KMg4BiAs2 (P4mm) by DFT (r2SCAN) → volume 27.3 Å³ per atom
TiSnO3 (P-31m) by r²SCAN+rVV10, averaged at 300 K → mean hole mass 0.79 mₑ
BiBO3 (R-3c) by DFT (r2SCAN) → hole mass in the heaviest direction 1.02 mₑ, holes' distance to the next band at their edge 2.03 eV, electrons' least distance to the next band, among the states near their edge 0.63 eV, holes' least distance to the next band, among the states near their edge 1.93 eV
monoclinic BiTlPd₂Rb₂ (Pm) by DFT (r2SCAN) → resistivity at 300 K 77.6 μΩ cm
monoclinic SnCaS₂ (Pm) by hybrid DFT (HSE06) → theoretical band gap 0.00 eV
ScCu2Ge2 (I4/mmm) by DFT (r2SCAN) → volume 15.7 Å³ per atom
tetragonal Hf₃Ge₂ (P4/mbm) by DFT (r2SCAN) → density 12.06 g/cm³, energy above competing phases -13 meV/atom, cohesive energy 6.13 eV/atom, states at Fermi level 0.60 per eV per atom
YAgTe2 (P-421m) by r²SCAN+rVV10 → density 6.40 g/cm³, energy above competing phases 2 meV/atom, cohesive energy 4.21 eV/atom [expt.: density 6.45 g/cm³ (tetragonal, AgGdTe2 type, X-ray)]
PdBeSi (F-43m) by DFT (r2SCAN) → density 5.61 g/cm³, cohesive energy 4.39 eV/atom, states at Fermi level 0.354 per eV per atom
Ni3In2S2 (R-3m) by DFT (PBEsol) → resistivity at 300 K of a square wire 8 nm wide 46.1 μΩ cm
Bi6WO12 (R-3) by DFT (r2SCAN) → volume 15.5 Å³ per atom
orthorhombic Pd₃Rb₂Te₄ (Fddd) by r²SCAN, from the elastic constants → longitudinal sound speed of a polycrystal 2.22 km/s, shear sound speed of a polycrystal 1.15 km/s, Debye temperature from the elastic constants 119 K
jacutingaite-type Pd₂HgSe₃ by r²SCAN+rVV10, from the optical spectrum → plasma energy of the free electrons 1.97 eV
orthorhombic SbSeI (Pnma) by r²SCAN+rVV10 → volume 33.9 Å³ per atom [expt.: volume 31.15 Å³/atom (diffraction)]
cubic BiIrZr (F4̄3m) by DFT (r2SCAN) → electronic permittivity by r2SCAN 17.96
orthorhombic BeThLaSi₃ (C222₁) by r²SCAN+rVV10 → energy of formation -0.70 eV per atom
monoclinic VO₂F (Pc) by DFT (r2SCAN) → net moment 0.00 μB per atom
orthorhombic HgCsSbSe₃ (Cmcm), gap: own, wavelength: 2000, thickness: 500 by r²SCAN+rVV10 with independent particles and r²SCAN+rVV10's gap, where absorption reaches 1 per μm (remark: by direct transitions alone, 0.16 eV above the indirect gap) → photon energy at which absorption reaches 1 per μm 0.82 eV
tetragonal IrHf₃ (I4̄2m) by DFT (r2SCAN) → volume 20.1 Å³ per atom
monoclinic HgPb₂O₂Cl₂ (C2/m) by r²SCAN+rVV10 → net moment 0.00 μB per atom
rhombohedral NaKH₂ (R3̄m) by evGW0 from r²SCAN → least direct gap by evGW0 6.94 eV
SbO2(OH) (Fdd2) by DFT (r2SCAN) → net moment 0.00 μB per atom
rhombohedral Zn₃CuTe₃Br (R3m) by r²SCAN+rVV10 → net moment 0.00 μB per atom
tetragonal Ga₈Au₃Sr₂ (I4/mmm) by r²SCAN+rVV10 → volume 20.3 Å³ per atom
orthorhombic CdBaO₂ (Cmcm) by DFT (r2SCAN) → volume 20.2 Å³ per atom [expt.: CdBaO2 (Pnma): volume 16.86 Å³/atom (diffraction)]
CsCaI3 (P63/mmc) by r²SCAN+rVV10, averaged at 300 K → mean hole mass 1.17 mₑ
LiUO3 (R3c) by derived from r²SCAN+U and from harmonic phonons (PBEsol) → harmonic heat capacity per volume at 298 K by PBEsol 2.64 MJ/(m³·K)
tetragonal BiSrO₂I (I4mm) by hybrid DFT (HSE06) → theoretical band gap 2.89 eV
orthorhombic AgCs₃Ge₄ (Pmmn) by hybrid DFT (HSE06) → theoretical least direct gap 1.77 eV
tetragonal NbTiSr₂O₅S (P4mm) by DFT (r2SCAN) → volume 14.4 Å³ per atom
orthorhombic CsGeIBr₂ (Amm2), carriers: electrons by a calculation of masses (PBEsol's bands fitted to HSE06's, with spin-orbit coupling) → electron mass in HSE06, in the lightest direction 0.05 mₑ, electron mass in HSE06, in the heaviest direction 1.03 mₑ, density-of-states mass of the electrons in HSE06 0.35 mₑ, assured density-of-states mass of the electrons in HSE06 0.35 mₑ, complexity factor of the electrons in HSE06 3.6, assured complexity factor of the electrons in HSE06 3.6
monoclinic PdSeO₃ (C2/m) by an optimally tuned hybrid (PBE-based, with a spin-orbit correction) → theoretical excess of the least direct gap over the band gap, by the optimally tuned hybrid 0.00 eV